* tetragonal Cu5CaSi (space group P4/mmm, no. 123): DFT-PBEsol average volume per atom 15 Å^3/atom
* NiCuAs2 (space group P-3m1): DFT-r2SCAN minimum optical phonon frequency ω_min at the Γ point (imaginary modes negative) 100.0 1/cm
* Ca2ZrPbO6 (space group R3): MS-PBEl (remark: doubtful) orientationally averaged effective hole mass (harmonic average) 2.520 m₀
* Sc2InC (space group R-3m): DFT (LDA) density of electronic states g(E) within roughly 0.2 eV on either side of the Fermi level 0.573 states/eV per atom, average electron speed at the Fermi level 3.181 10⁵ m/s
* tetragonal PtMoTiHf (space group P4mm, no. 99): DFT-PBEsol average volume per atom 16 Å^3/atom
* wurtzite-derived Zn2PN3, +1% [100] uniaxial strain: DFT-r2SCAN length of lattice vector a 9.422 Å, b 5.430 Å, lattice constant c 4.922 Å, crystallographic density Dx 5.374 g/cm^3, average distance from each atom to its closest neighbor 1.758 Å, shortest P–X distance (X in the first shell) 1.615 Å; vs experiment: Zn2PN3 (Cmc21): a = 9.418, b = 5.44, c = 4.948 Å (powder X-ray diffraction, on the paper's own axes)
* tetragonal Ag2Zn2Ca (space group I4/mmm, no. 139): MS2 density of electronic states g(E) within roughly 0.2 eV on either side of the Fermi level 0.425 states/eV per atom
* tetragonal ordered Mg0.8Zn0.2O (space group I4/mmm, no. 139): DFT-r2SCAN orientationally averaged effective hole mass (harmonic average) 0.844 m₀
* tetragonal Ga2Fe2YC (space group P4/mmm, no. 123), under biaxial strain of -3% in the (001) plane: WC density of electronic states g(E) within roughly 0.2 eV on either side of the Fermi level 0.561 states/eV per atom
* TiSi2Se6 (space group P-31m): DFT-HSE06 elastic modulus C33 129.8 GPa, elastic modulus C44 56.56 GPa, Poisson's ratio (Voigt–Reuss–Hill average) 0.263, polycrystalline P-wave velocity 5.469 km s⁻¹, shear sound speed (polycrystalline) 3.103 km s⁻¹, Debye temperature from elastic constants 376.5 K
* 33R-SiC, under biaxial strain of -1.5% in the (0001) plane: MEAM (force field) energy relative to the unstrained structure 8.544 meV per atom, average in-plane stress (σxx + σyy)/2 (tensile > 0) -8.892 GPa
* ω-Nb, +3% [1-100] uniaxial strain: HSEsol average volume per atom 18 Å^3/atom; vs experiment: unstrained Nb (Im-3m): volume = 18.56 Å³/atom (diffraction)
* Cu3Au-type Cu3Pd: DFT-r2SCAN average volume per atom 12 Å^3/atom; vs experiment: volume = 12.56 Å³/atom (diffraction)
* CsCl-type LiPd (space group Pm-3m): DFT-PBEsol average volume per atom 13 Å^3/atom; vs experiment: volume = 13.31 Å³/atom (diffraction)
* trigonal VBaPO6 (space group P312, no. 149), same cell size and shape as BaVAsO6: PBEsol+U orientationally averaged electronic relative permittivity εr,∞ 4.527, directionally averaged long-wavelength refractive index 2.127
* rhombohedral Sn3Ni2Cu4Sb3 (space group R32, no. 155), under biaxial strain of +3% in the (11-20) plane: MGGAC calculated bandgap energy 0.0 eV